Computed values

Formula & Symmetry & System & Theory & Remark & Result & observed \\
\hline
EuZnSe2 & R-3m & - & PBE & - & mean Fermi velocity ⟨v$_F$⟩ 1.334 10⁵ m/s; highest spin magnetic moment among all atomic sites 6.598 Bohr magnetons & - \\
V$_2$S$_5$ & I4/mmm & - & PBE & - & unit cell dimension a 6.132 angstrom; cell length c 10.89 angstrom; ρ 2.126 g/cm³; mean nearest-neighbour (NN) spacing 2.204 angstrom; shortest distance between vanadium and a neighbouring atom 2.152 angstrom & V2S5 (phase not stated): density 3 g/cm³ (specific gravity) \\
Hf3ZrO8 & Pmm2 & +1.6% biaxial strain in the (100) plane & PBEsol & - & longest O–neighbour distance in the first coordination sphere 2.084 angstrom; strain perpendicular to the (100) plane -1.237 % & - \\
MgBeCl$_4$ & - & nanosheet & PBEsol & - & computed E$_{gap}$ 5.85 eV & - \\
BaCaTiO$_4$ & I4mm & - & PBEsol & without LO-TO splitting & maximum zone-center phonon frequency (no LO-TO splitting) 609 cm^-1 & - \\
corundum-type Ti$_2$O$_3$ & - & +1% (10$\bar{1}$0) biaxial strain, out-of-plane dimension fixed & r²SCAN & - & computed E$_{gap}$ 0.00 eV & unstrained Ti2O3 (R-3c): band gap 0.1 eV \\
ordered Hf$_{0.5}$Ti$_{0.5}$O$_2$ & P4/mmm & fixed HfZrO$_4$ cell & GW (G0W0@PBE) & - & computed E$_{gap}$ 2.45 eV & Hf0.5Ti0.5O2 (orthorhombic, Pbcn): optical gap 3.42 eV (nanostructure, nanocrystalline sputtered film, allowed indirect transition, optical transmission) \\
GeSi$_3$C$_3$Sn & P3m1 & at 6 GPa & GFN1-xTB (tight binding) & - & atomic volume 13.1 Å³ per atom & - \\
SnHfSiO$_6$ & P2 & uniaxial [010] strain of +2%, laterally clamped & PBEsol & - & mean nearest-neighbour (NN) spacing 1.767 angstrom; shortest bond length from Si to its first coordination sphere 1.631 angstrom; longest Si–neighbour distance in the first coordination sphere 1.632 angstrom & - \\
GaAl$_3$P$_3$As & Pmm2 & - & HSE06 & - & computed E$_{gap}$ 2.14 eV & - \\
B19 WIr & Pmma & - & r²SCAN & - & atomic volume 15.0 Å³ per atom & volume 14.78 Å³/atom (diffraction) \\
TiNbGe2Si2 & C2 & -1% uniaxial strain along [100] & PET-MAD-S 1.6 (machine-learned potential) & - & atomic volume 15.0 Å³ per atom & - \\
RuNbO4 & Cmmm & -2.4% biaxial strain in the (001) plane & MACE-MPA-0 (machine-learned potential) & - & E$_{strain}$ 10.44 meV atom⁻¹; avg. in-plane stress (+ = tension) -6.174 GPa & - \\
wurtzite BP & - & at 10 GPa & LDA & - & change in cell volume -5.032 % & - \\
GaB$_5$As$_6$ & Pmm2 & -2% [001] uniaxial strain & GFN1-xTB (tight binding) & - & E$_{strain}$ 3.338 meV atom⁻¹; longitudinal stress in uniaxial tension (+) or compression (−) -3.619 GPa & - \\
ordered GaTe$_{0.5}$S$_{0.5}$ & R$\bar{3}$m & - & PBE & - & atomic volume 22.0 Å³ per atom & - \\
Co$_5$B$_2$Si & I4/mcm & - & PBE & - & net magnetization 0.28 μ_B/atom & - \\
AuCu$_3$Sn$_4$ & P2/m & - & PBEsol & - & density of states N(E) averaged over approximately E$_F$ ± 0.2 eV 0.320 states/eV per atom & - \\
alpha-PbO2-type GeO2 & Pbcn & - & PBEsol & - & atomic volume 9.2 Å³ per atom & GeO2 (P42/mnm): volume 9.23 Å³/atom (diffraction) \\
zincblende BAs & - & - & rev-vdW-DF2 & - & VRH Poisson's ratio 0.138; empirical-model Hv 18.75 GPa; polycrystalline longitudinal sound velocity 7.601 km s⁻¹; transverse elastic wave velocity in the polycrystal 4.926 km s⁻¹; elastic-constant Debye temperature T$_D$ 668.9 K & Poisson's ratio 0.22 (cubic), microindentation hardness 19 GPa (sphalerite, approximate value), Debye temperature 800 K (zincblende) \\
TaVSe$_5$ & Pm & - & PBE & - & shortest bond length from V to its first coordination sphere 2.357 angstrom; longest V–neighbour distance in the first coordination sphere 2.596 angstrom & - \\
FePtNi$_6$ & P4/mmm & - & LAK & doubtful: it includes the strain energy of another functional's geometry & formation energy per atom -0.07 eV/atom & - \\
SnSi$_2$Ge$_3$ & I$\bar{4}$m2 & - & LDA & - & lowest zone-center optical phonon frequency (negative if imaginary) 66.64 cm^-1 & - \\
Pd$_3$P & I$\bar{4}$ & - & LDA & - & density of states N(E) averaged over approximately E$_F$ ± 0.4 eV 0.412 states/eV per atom & - \\
Mg4SSeTe2 & Cm & - & PET-MAD-S 1.6 (machine-learned potential) & without LO-TO splitting & maximum zone-center phonon frequency (no LO-TO splitting) 337 cm^-1 & - \\
SrAl$_2$NbO$_6$ & I$\bar{4}$2m & - & PBE & - & density of states N(E) averaged over approximately E$_F$ ± 0.2 eV 0.482 states/eV per atom & - \\
wurtzite CuI & - & +3% [0001] uniaxial strain & PET-OMat-S (machine-learned potential) & - & atomic volume 28.2 Å³ per atom & unstrained CuI (P63mc): volume 28.51 Å³/atom (diffraction) \\
Ba$_2$SnTiO$_6$ & P4/mmm & at 2 GPa & r²SCAN & - & unit cell dimension a 4.058 angstrom; cell length c 8.084 angstrom; ρ 6.700 g/cm³; mean nearest-neighbour (NN) spacing 2.164 angstrom; shortest bond length from Sn to its first coordination sphere 2.029 angstrom; longest Sn–neighbour distance in the first coordination sphere 2.092 angstrom & - \\
cubic perovskite SrSnO$_3$ & - & - & rigid-ion Morse (force field) & - & atomic volume 13.5 Å³ per atom & SrSnO3 (Pnma): volume 13.13 Å³/atom (diffraction) \\
ordered WS$_{1.5}$Se$_{0.5}$ & - & nanosheet & HSE06 & - & computed E$_g$ (direct) 2.456 eV & - \\
ZrVN$_2$ & R$\bar{3}$m & at 8 GPa & PET-OMat-S (machine-learned potential) & - & atomic volume 10.2 Å³ per atom & - \\
Mg$_2$Cu & P6$_2$22 & +2% [1$\bar{1}$00] uniaxial strain & r²SCAN & - & unit cell dimension a 5.290 angstrom; cell length c 13.43 angstrom; ρ 3.480 g/cm³; mean nearest-neighbour (NN) spacing 2.679 angstrom; shortest bond length from Cu to its first coordination sphere 2.593 angstrom; longest Cu–neighbour distance in the first coordination sphere 2.742 angstrom & - \\